DFT results

* Ti$_{2}$CN (space group No. 123): AM05 calculated E$_{gap}$ 0.00 eV
* Zn5S3SeTe (space group R3m), -2.4% biaxial strain in the (0001) plane: DFT-LDA mean atomic volume 20.3 Å³/atom
* CdPbSeTe (space group No. 25): PW91 direction-averaged hole mass m$_{h}$ (harmonic mean) 0.561 m_0
* TiMoTe4 (space group P-6m2): rev-vdW-DF2 electronic density of states near the Fermi level (within about 0.2 eV) 0.321 states/eV per atom
* Ta$_{5}$Ge$_{3}$ (space group No. 140), -0.5% (001) biaxial strain: r2SCAN meta-GGA electronic density of states near the Fermi level (within about 0.4 eV) 0.347 states/eV per atom, E$_{strain}$ 1.086 meV/atom, average in-plane stress (σ$_{xx}$ + σ$_{yy}$)/2 (tensile > 0) -2.043 GPa
* TiNiGeSi (space group No. 6): PW91 electronic density of states near the Fermi level (within about 0.2 eV) 0.597 states/eV per atom
* ordered AgAl$_{0.5}$Ga$_{0.5}$Se$_{2}$ (space group No. 82): PBE0@PBE calculated direct gap E$_{g}$,dir 2.301 eV
* ScB2As3 (space group P-6m2), on the lattice of AlB2As3: PBE+D3(BJ) average distance from each atom to its closest neighbor 2.241 Å, first-shell ⟨d⟩ at the Sc site 2.758 Å
* wurtzite indium phosphide (space group No. 186): DFT (PBEsol) Hill shear modulus 31.93 GPa, Young's modulus (Voigt–Reuss–Hill average) 82.61 GPa, c$_{11}$ 113.0 GPa, c$_{12}$ 49.08 GPa, c$_{13}$ 36.52 GPa [expt.: InP (F-43m): shear modulus = 34.3 GPa (isotropic average of measured elastic constants), Young's modulus = 86 GPa]
* Pb$_{3}$Hf$_{2}$TiO$_{9}$ (space group No. 6): DFT (PBEsol) formation energy -2.57 eV/atom
* zirconium germanate (space group No. 115), in the unit cell of ZrHfO$_{4}$: DFT-LDA average distance from each atom to its closest neighbor 1.986 Å, avg. NN distance at the Ge site (8 neighbors) 2.180 Å
* orthorhombic platinum silicide (space group No. 62), -2% (001) biaxial strain: DFT (PBEsol) electronic density of states near the Fermi level (within about 0.2 eV) 0.246 states/eV per atom, E$_{strain}$ 11.21 meV/atom, average in-plane stress (σ$_{xx}$ + σ$_{yy}$)/2 (tensile > 0) -6.000 GPa
* NaCl-type lithium fluoride: DFT-LDA formation energy -3.22 eV/atom [expt.: formation enthalpy = -616 kJ/mol, or -3.192 eV/atom (298 K)]
* ordered Sc$_{0.5}$In$_{0.5}$N (space group No. 166): DFT (PBEsol) calculated direct gap E$_{g}$,dir 2.749 eV
* MnFe$_{2}$Ni (space group No. 12), +1% (001) biaxial strain: MEAM (force field) E$_{strain}$ 1.344 meV/atom, average in-plane stress (σ$_{xx}$ + σ$_{yy}$)/2 (tensile > 0) 1.766 GPa
* wurtzite HgSe (space group P63mc): r2SCAN+rVV10 bulk modulus B$_{0}$ 52 GPa [expt.: HgSe (zincblende, F-43m): bulk modulus = 50 GPa]